First-principles data

Crystal; Space group; System; Functional; Result; measured
zircon-type ZrSiO4; -; -; GGA-PBEsol; "Hill-averaged shear modulus G_H 101.6 GPa; Hill-averaged Young's modulus 264.3 GPa; C11 406.2 GPa; C12 68.09 GPa; C13 149.7 GPa"; shear modulus = 98.5 GPa (zircon, 293 K, resonant ultrasound spectroscopy), Young's modulus = 210 GPa (zircon, ceramic, sintered, 5-15% porosity), C11 = 426.8 GPa (single crystal, 295 K, adiabatic), C12 = 69.7 GPa (zircon, single crystal, 298 K, nonmetamict), C13 = 152 GPa (single crystal, 295 K, adiabatic)
brucite MgH2O2; P-3m1; +3.6% shear strain between [11-20] and [1-100]; PBE+D3(BJ); "Hill-averaged shear modulus G_H 42.38 GPa; Hill-averaged Young's modulus 101.7 GPa; strain energy E_s 1.893 meV per atom; shear stress τ 2.116 GPa; Voigt-Reuss-Hill Poisson ratio ν_VRH 0.200"; unstrained MgH2O2 (P-3m1): shear modulus = 35.8 GPa (Brillouin elastic constants)
rock salt tin selenide; Fm-3m; -; DFT-LDA; "Hill-averaged shear modulus G_H 34.49 GPa; Hill-averaged Young's modulus 86.86 GPa; C11 158.1 GPa; C12 11.20 GPa; C44 19.66 GPa; Voigt-Reuss-Hill Poisson ratio ν_VRH 0.259"; SnSe (α, Pnma): shear modulus = 16 GPa, Young's modulus = 39 GPa, Poisson's ratio = 0.22
MgCuP; P63/mmc; -; PET-OMat-S (machine-learned potential); "Hill-averaged shear modulus G_H 27.29 GPa; Hill-averaged Young's modulus 74.21 GPa; C11 175.9 GPa; C12 110.3 GPa; C13 36.71 GPa; C33 119.2 GPa"; -
LiBiSe2; R-3m; -; PET-OMAD-S (machine-learned potential); "Hill-averaged shear modulus G_H 22.10 GPa; Hill-averaged Young's modulus 55.60 GPa; C11 74.91 GPa; C12 24.80 GPa; C13 23.70 GPa; C33 54.35 GPa"; -
Hf2MoNbN4; I-4m2; -; SevenNet-l3i5 (machine-learned potential); "Hill-averaged shear modulus G_H 68.77 GPa; Hill-averaged Young's modulus 190.8 GPa; C11 467.6 GPa; C12 196.4 GPa; C13 164.6 GPa; C33 546.2 GPa"; -
fluorite-type lead fluoride; -; -; PET-OMAD-S (machine-learned potential); "Hill-averaged shear modulus G_H 19.09 GPa; Hill-averaged Young's modulus 52.34 GPa; C11 95.65 GPa; C12 53.62 GPa; C44 17.90 GPa; Voigt-Reuss-Hill Poisson ratio ν_VRH 0.371"; shear modulus = 22.43 GPa (fluorite, 298 K, Hill average of single-crystal elastic constants, resonance), Young's modulus = 60.6 GPa (β), C11 = 88.8 GPa (fluorite, single crystal), C12 = 47.2 GPa (fluorite, single crystal), C44 = 24.54 GPa (fluorite, single crystal), Poisson's ratio = 0.334 (fluorite, 298 K, Hill average of single-crystal elastic constants, resonance)
zinc blende aluminum antimonide; -; +3% uniaxial strain along [110]; GGA-PBEsol; "Hill-averaged shear modulus G_H 28.90 GPa; Hill-averaged Young's modulus 72.85 GPa; strain energy E_s 5.943 meV per atom; uniaxial stress (tension positive) 2.201 GPa; Voigt-Reuss-Hill Poisson ratio ν_VRH 0.260"; "unstrained AlSb (F-43m): shear modulus = 33 GPa (polycrystal, 298 K), Poisson's ratio = 0.268 (isotropic average of measured elastic constants); unstrained AlSb (zincblende, F-43m): Young's modulus = 79.4 GPa (isotropic polycrystal average)"
SrCa3O4; Pm-3m; -; GGA-PBEsol; "Hill-averaged shear modulus G_H 73.01 GPa; Hill-averaged Young's modulus 179.0 GPa; highest Γ-point phonon frequency of the simulation cell 398.6 cm-1; mixing enthalpy with respect to Fm-3m SrO and Fm-3m CaO 41.81 meV per atom; Voigt-Reuss-Hill Poisson ratio ν_VRH 0.226; polycrystalline longitudinal sound velocity 7.287 km/s"; -
magnesium germanium nitride (MgGeN2); P3m1; +0.75% biaxial strain in the (0001) plane; GGA-PBEsol; "Hill-averaged shear modulus G_H 70.16 GPa; Hill-averaged Young's modulus 178.5 GPa; C11 237.9 GPa; C12 90.01 GPa; C13 64.47 GPa; C33 262.9 GPa"; -
rock salt sodium fluoride; -; -; GGA-PBE; "Hill-averaged shear modulus G_H 30.04 GPa; Hill-averaged Young's modulus 73.95 GPa; C11 93.19 GPa; C12 22.07 GPa; C44 26.84 GPa"; shear modulus = 30.7 GPa, Young's modulus = 79.01 GPa (single crystal), C11 = 97 GPa (295 K), C12 = 24.2 GPa (single crystal), C44 = 28 GPa (single crystal)
Ga4PAsSb2; I-42m; -; PET-OMat-S+D3(BJ) (machine-learned potential); "Hill-averaged shear modulus G_H 35.82 GPa; Hill-averaged Young's modulus 89.54 GPa; C11 93.19 GPa; C12 45.49 GPa; C13 42.00 GPa; C33 91.55 GPa"; -
HgTe; F-43m; -; PET-OMAD-S (machine-learned potential); "Hill-averaged shear modulus G_H 8.73 GPa; Hill-averaged Young's modulus 24.31 GPa; C11 42.52 GPa; C12 34.89 GPa; C44 15.05 GPa; highest Γ-point phonon frequency of the simulation cell 130.6 cm-1"; shear modulus = 14.6 GPa (290 K, Hill average from single-crystal stiffnesses), Young's modulus = 39.4 GPa (290 K, Hill average from single-crystal stiffnesses), C11 = 54.8 GPa (zincblende, 290 K), C12 = 38.1 GPa (zincblende, 290 K), C44 = 20.5 GPa (zincblende, 300 K)
Cu3InGa2O6; C2/m; -; GGA-PBEsol; "Hill-averaged shear modulus G_H 52.37 GPa; Hill-averaged Young's modulus 141.2 GPa; highest Γ-point phonon frequency of the simulation cell 690.4 cm-1; mixing enthalpy with respect to R-3m CuGaO2 and R-3m CuInO2 15.52 meV per atom; Voigt-Reuss-Hill Poisson ratio ν_VRH 0.348; polycrystalline longitudinal sound velocity 5.945 km/s"; -
antifluorite sodium selenide; -; +1% biaxial strain in the (110) plane; GGA-PBEsol; "Hill-averaged shear modulus G_H 14.96 GPa; Hill-averaged Young's modulus 37.09 GPa; strain energy E_s 0.793 meV per atom; average in-plane stress (σ_xx + σ_yy)/2 (tensile > 0) 0.491 GPa; Voigt-Reuss-Hill Poisson ratio ν_VRH 0.240"; -
ScAl2N3; I-4m2; -; PET-OMat-S (machine-learned potential); "Hill-averaged shear modulus G_H 77.20 GPa; Hill-averaged Young's modulus 200.8 GPa; C11 315.3 GPa; C12 54.92 GPa; C13 134.2 GPa; C33 235.2 GPa"; -
Mg4Se3S; Pm-3m; -; PET-OMAD-S (machine-learned potential); "Hill-averaged shear modulus G_H 44.18 GPa; Hill-averaged Young's modulus 108.7 GPa; highest Γ-point phonon frequency of the simulation cell 241.0 cm-1; mixing enthalpy with respect to Fm-3m MgS and Fm-3m MgSe 15.41 meV per atom; Voigt-Reuss-Hill Poisson ratio ν_VRH 0.230; polycrystalline longitudinal sound velocity 5.689 km/s"; -
CaMg2Bi2; P-3m1; at 4 GPa; PET-OMAD-S (machine-learned potential); "Hill-averaged shear modulus G_H 27.06 GPa; Hill-averaged Young's modulus 69.16 GPa; C11 89.84 GPa; C12 37.60 GPa; C13 34.94 GPa; C33 75.11 GPa"; -
lonsdaleite (C); P63/mmc; -; GGA-PBEsol; "Hill-averaged shear modulus G_H 533.5 GPa; Hill-averaged Young's modulus 1148 GPa; C11 1218 GPa; C12 107.6 GPa; C13 17.20 GPa"; C (diamond, Fd-3m): shear modulus = 535 GPa (Voigt-Reuss-Hill average), Young's modulus = 1141 GPa (natural diamond)
AgAl3; I4/mmm; -; EAM (force field); "Hill-averaged shear modulus G_H 26.57 GPa; Hill-averaged Young's modulus 73.00 GPa; C11 123.0 GPa; C12 83.76 GPa; C13 82.74 GPa; C33 122.2 GPa"; -
In2GaN3; P-3m1; -; GGA-PBEsol; "Hill-averaged shear modulus G_H 94.74 GPa; Hill-averaged Young's modulus 244.0 GPa; C11 322.6 GPa; C12 151.7 GPa; C13 96.77 GPa"; -
LaAgSb2; P4/nmm; at 2 GPa; GGA-PBEsol; "Hill-averaged shear modulus G_H 38.64 GPa; Hill-averaged Young's modulus 99.75 GPa; C11 132.5 GPa; C12 65.62 GPa; C13 61.59 GPa; C33 89.33 GPa"; -
cubic aluminum phosphide; -; -; GGA-PBEsol; "Hill-averaged shear modulus G_H 45.99 GPa; Hill-averaged Young's modulus 117.3 GPa; C11 128.3 GPa; C12 66.17 GPa; C44 59.79 GPa"; -
Zn2STe; P-4m2; +1.5% biaxial strain in the (001) plane; GGA-PBEsol; "Hill-averaged shear modulus G_H 27.47 GPa; Hill-averaged Young's modulus 71.33 GPa; C11 103.5 GPa; C12 27.95 GPa; C13 47.77 GPa"; -
K8Te3Se; Pm-3m; -; GGA-PBEsol; "Hill-averaged shear modulus G_H 7.38 GPa; Hill-averaged Young's modulus 19.02 GPa; highest Γ-point phonon frequency of the simulation cell 144.6 cm-1; mixing enthalpy with respect to Fm-3m K2Te and Fm-3m K2Se 5.513 meV per atom; Voigt-Reuss-Hill Poisson ratio ν_VRH 0.288; polycrystalline longitudinal sound velocity 3.131 km/s"; -
cubic perovskite cesium cadmium bromide; -; -; GGA-PBEsol; "Hill-averaged shear modulus G_H 13.45 GPa; Hill-averaged Young's modulus 35.03 GPa; C11 54.34 GPa; C12 17.20 GPa; C44 10.81 GPa"; CsCdBr3 (P63/mmc): shear modulus = 4.5 GPa (G44 = G55, approximate)
half-Heusler LiCdAs; F-43m; -; GGA-PBEsol; "Hill-averaged shear modulus G_H 32.48 GPa; Hill-averaged Young's modulus 80.89 GPa; C11 89.71 GPa; C12 34.48 GPa; C44 36.20 GPa; highest Γ-point phonon frequency of the simulation cell 311.9 cm-1"; -
MgAlSi; P4/nmm; -; PET-OMAD-S (machine-learned potential); "Hill-averaged shear modulus G_H 19.31 GPa; Hill-averaged Young's modulus 52.35 GPa; C11 89.27 GPa; C12 34.99 GPa; C13 51.68 GPa; C33 93.26 GPa"; -
MoZrTiN3; I4mm; -; PET-OMAD-S (machine-learned potential); "Hill-averaged shear modulus G_H 90.83 GPa; Hill-averaged Young's modulus 242.7 GPa; C11 414.0 GPa; C12 272.5 GPa; C13 92.59 GPa; C33 483.5 GPa"; -
NaCl-type yttrium monoselenide; -; -; PET-OMAD-S (machine-learned potential); "Hill-averaged shear modulus G_H 24.12 GPa; Hill-averaged Young's modulus 65.51 GPa; C11 201.4 GPa; C12 14.77 GPa; C44 4.93 GPa; Voigt-Reuss-Hill Poisson ratio ν_VRH 0.358"; -
Ta2VN3; P-6; -; GGA-PBEsol; "Hill-averaged shear modulus G_H 179.1 GPa; Hill-averaged Young's modulus 449.6 GPa; C11 525.3 GPa; C12 224.0 GPa; C13 146.5 GPa; C33 668.9 GPa"; -
Ti3WAl2C2; P3m1; -; PET-MAD-S 1.6 (machine-learned potential); "Hill-averaged shear modulus G_H 116.7 GPa; Hill-averaged Young's modulus 277.0 GPa; C11 291.6 GPa; C12 58.56 GPa; C13 87.20 GPa; C33 280.0 GPa"; -